Calculated properties

Within r²SCAN, a Hf-for-Ta substitution (Hf_Ta) (15-fold site) in Ta3GaC (Cmcm) (1 of 18 replaced) is found to have an a-axis length of 3.246 Å, a lattice constant b of 10.82 Å, a length of lattice vector c of 8.368 Å, a mean dopant-site bond length (CN = 2) of 2.252 Å and a lattice volume change on a per-atom basis of 0.749 %.

The (110) face of Mg3AgCu2 (P4/mmm) (t_film = 4.4 Å) was studied in r²SCAN (remark: doubtful), where its density of states within about 0.2 eV of the Fermi energy equals 0.462 states/eV per atom.

Within HSE06, a neutral Si-on-C antisite defect (Si_C) (next to 4 Si) in TiSi2C3 (P3m1) (54-atom simulation cell, with respect to the elemental phases) (remark: doubtful: it includes the strain energy of another functional's geometry) is found to have a formation energy of 2.66 eV.

A neutral Pt-on-B antisite in LaPt3PdB (P-31m) (36-atom cell) was studied in r²SCAN, where its density of states within about 0.4 eV of the Fermi energy equals 0.379 states/eV per atom.

The (311) face of L12 MnNi3 (Pm-3m) (t_film = 6.3 Å) was studied in r²SCAN, where its γ_surf equals 2.54 J/m2.

The (0001) face of α-Co (P6_3/mmc) (t_film = 13.9 Å) was studied in HSE06 (remark: doubtful: the cells may be in different spin or electronic states, so their differences needn't come from the stated change), where its density of states within about 0.2 eV of the Fermi energy equals 0.295 states/eV per atom, its spin polarization near EF equals -32.60 % and its max. atomic spin moment ms equals 2.072 μB.

The (11-20) face of TiCrC (R3m) (t_film = 7.4 Å) was studied in MS-B86bl (remark: doubtful: it includes the strain energy of another functional's geometry), where its γ_surf equals 2.80 J/m2.

Within LDA, the (110) face of PtGaAl4 (I4_1/amd) (t_film = 6.3 Å) (remark: doubtful: it includes the strain energy of another functional's geometry) is found to have a γ_surf of 1.46 J/m2.

A neutral La-on-Au antisite (site 1 of 3) in La2Au4GaSi3 (P-4m2) (30-atom cell, from the pure elements) was studied in HSE06 (remark: doubtful: it includes the strain energy of another functional's geometry), where its formation energy equals 1.67 eV.

Within HSE06, the (010) face of ordered Mg0.25Zn0.75O (P2_1/m) (t_film = 4.5 Å) is found to have a calculated band gap of 1.04 eV. When Mg0.25Zn0.75O (alloy, P63mc) is measured, the band gap is 3.83 eV (film, optical absorption).

Within r²SCAN, a neutral Mg vacancy (V_Mg) in Sr3MgP (Pm-3m) (supercell size: 40 atoms) is found to have a mean outward displacement of first-shell atoms from the defect site of 0.137 Å and a maximum host-atom displacement Δr_max of 0.137 Å.

Within PBEsol, ZrSiP2 (Pm) is found to have a density of states within about 0.4 eV of the Fermi energy of 0.084 states/eV per atom, a shear modulus (VRH average) of 90.03 GPa, a VRH-averaged elastic modulus E of 218.5 GPa and a νH of 0.213.

Within r²SCAN, an Y-for-La substitution (Y_La) in La2Pt4AlGe3 (P-4m2) (1 of 8 replaced) is found to have an a-axis length of 4.339 Å, a length of lattice vector c of 10.24 Å, a mean dopant-site bond length (CN = 16) of 3.305 Å and a lattice volume change on a per-atom basis of -0.707 %.

Within BEEF-vdW, a Lu-for-Mo substitution (Lu_Mo) in WC-type MoC (1 of 18 replaced) (remark: doubtful: it includes the strain energy of another functional's geometry) is found to have a ΔE_sub of 2.45 eV.

W substituting for Ti in TiNbAlC (P-3m1) (1 in 8) was studied in r²SCAN, where its a-axis length equals 3.076 Å, its length of lattice vector c equals 13.79 Å, its mean dopant-site bond length (CN = 3) equals 2.103 Å and its lattice volume change on a per-atom basis equals -0.683 %.

The (100) face of Mn3Fe4 (C2/m) (t_film = 8.0 Å) was studied in TM, where its density of states within about 0.2 eV of the Fermi energy equals 1.173 states/eV per atom, its spin polarization near EF equals 40.95 % and its max. atomic spin moment ms equals 2.789 μB.

Within r²SCAN+SOC, a neutral Pd-on-Ag antisite in PdAg3 (P63/mmc) (24-atom cell) (remark: doubtful) is found to have a density of states within about 0.4 eV of the Fermi energy of 0.299 states/eV per atom.

Within r²SCAN, MgScPt (Pnma) is found to have a formation energy of -0.97 eV atom⁻¹.

Within LDA, a Si-for-In substitution (Si_In) in InNbO4 (P2/c) (1 of 4 replaced) (remark: doubtful) is found to have a net μ_spin per cell of 0.125 μB and a max. atomic spin moment ms of 0.065 μB.

Within r²SCAN, Si substituting for As in Tl2CuAsO4 (P21) (1 in 4) (remark: doubtful) is found to have a calculated max. energy gap near EF of 1.566 eV.

HfTi2Si2 (P4/mbm) was studied in r²SCAN+SOC (remark: doubtful: it includes the strain energy of another functional's geometry), where its formation energy equals -0.79 eV atom⁻¹.

MoCo8 (I4/mmm) was studied in EAM (force field), where its cell volume per atom equals 11.7 Å3/atom.

Within PBEsol+DMFT, a (001)-cut slab of HfCrP (roughly 8 Å in thickness, outermost Hf sites occupied by Nb) is found to have a largest local d moment surviving at long times in the paramagnet of 0.883 μB, a largest instantaneous d-shell magnetic moment of 2.266 μB and a ratio of the quasiparticle effective mass to the band mass of 1.511.

Within r²SCAN, Ti3ZnCN (P-3m1) is found to have a density of states within about 0.4 eV of the Fermi energy of 0.438 states/eV per atom.